Calculated properties

[r2SCAN] In3Pd2Mg in P-4m2, No. 115: bulk modulus = 83 GPa
[PBEsol, with HSE06's band energies] InMg2AgS4 in Cm, No. 8 (remark: not converged): hole transport lifetime τ_tr = 8 fs
[r2SCAN] Zn3Sr2 in Cmcm, No. 63: net magnetic moment μ = 0.00 μB per atom
[r2SCAN] La2O(CN2)2 in C2/c, (100) surface: surface energy per unit area = 0.53 J/m²
[r2SCAN] Ag2SO3 in P21/c: volume per atom = 14.6 Å3/atom [measured: volume 14.69 Å³/atom (diffraction)]
[r2SCAN] Ni2Ta4C in Fd-3m, No. 227: net magnetic moment μ = 0.00 μB per atom
[G0W0@r2SCAN] CrB-type CaSi: G0W0 electron lifetime at 2 eV = 3.9 fs, mean free path for inelastic scattering of 2 eV electrons at the G0W0 level = 1.7 nm, mean free path for inelastic scattering of 5 eV electrons at the G0W0 level = 0.5 nm, hot-hole lifetime at 2 eV (G0W0) = 4.7 fs, hole λ_inel (2 eV, G₀W₀) = 1.8 nm
[HSE06] BiSbO4 in P-1, No. 2: calculated band gap = 3.40 eV